r2SCAN meta-GGA gives rhombohedral C1 Ge1 [R-3m, no. 166] a cell length a of 3.228 angstrom, a lattice constant c of 16.40 angstrom, a density of 5.699 g/cm3, a mean nearest-neighbour (NN) spacing of 1.786 angstrom, a smallest first-neighbour distance of germanium of 1.997 angstrom and a largest Ge–ligand distance in the first coordination shell of 1.997 angstrom.

r2SCAN meta-GGA predicts that tetragonal Cu3 Rh1 Ti4 [P4mm, no. 99] has a cell length a of 4.373 angstrom, a lattice constant c of 6.006 angstrom, a density of 7.012 g/cm3 and a mean nearest-neighbour (NN) spacing of 2.573 angstrom.

r2SCAN meta-GGA predicts that BaPdO3 [P63mc] (-2.4% uniaxial strain along [11-20]) has a cell length a of 5.722 angstrom, a lattice constant c of 5.338 angstrom, a density of 6.509 g/cm3, a mean nearest-neighbour (NN) spacing of 2.160 angstrom, a smallest first-neighbour distance of oxygen of 2.006 angstrom and a largest O–ligand distance in the first coordination shell of 2.023 angstrom.

Experimentally, CaAl4O7 (C2/c) has a = 12.886, b = 8.883, c = 5.442 Å (295 K, powder X-ray diffraction, on the paper's own axes) and a density of 2.91 g/cm³ (293 K). r2SCAN meta-GGA gives grossite (CaAl4O7) a cell length a of 12.86 angstrom, a b-axis length of 8.876 angstrom, a lattice constant c of 5.449 angstrom, a density of 2.897 g/cm3, a mean nearest-neighbour (NN) spacing of 1.795 angstrom and an interaxial angle β in the conventional cell of 106.5 deg.

r2SCAN meta-GGA gives orthorhombic In1 Ni1 Rh1 Y1 [Imm2, no. 44] a cell length a of 4.630 angstrom, a b-axis length of 4.631 angstrom, a lattice constant c of 6.554 angstrom, a density of 8.634 g/cm3, a mean nearest-neighbour (NN) spacing of 2.836 angstrom and an average distance between Y and its 8 nearest neighbours of 2.836 angstrom.

HSE06 hybrid DFT predicts that orthorhombic Bi1 Li1 Rb2 [Cmcm, no. 63] (ε_biax = +2% in the (001) plane) has a cell length a of 11.49 angstrom, a b-axis length of 9.104 angstrom, a lattice constant c of 6.533 angstrom, a density of 3.761 g/cm3, a mean nearest-neighbour (NN) spacing of 3.312 angstrom and a smallest first-neighbour distance of bismuth of 2.767 angstrom.

r2SCAN meta-GGA gives tetragonal Ca1 Cs1 P1 [P4/nmm, no. 129] (external pressure of 8 GPa) a cell length a of 4.741 angstrom, a lattice constant c of 7.545 angstrom, a density of 3.994 g/cm3, a mean nearest-neighbour (NN) spacing of 2.937 angstrom, a smallest first-neighbour distance of phosphorus of 2.768 angstrom and a largest P–ligand distance in the first coordination shell of 2.768 angstrom.

HSE06 hybrid DFT gives KHBr2 [R-3m] a cell length a of 5.188 angstrom, a lattice constant c of 19.26 angstrom, a density of 2.218 g/cm3, a mean nearest-neighbour (NN) spacing of 2.110 angstrom, a smallest first-neighbour distance of bromine of 1.695 angstrom and a largest Br–ligand distance in the first coordination shell of 1.695 angstrom.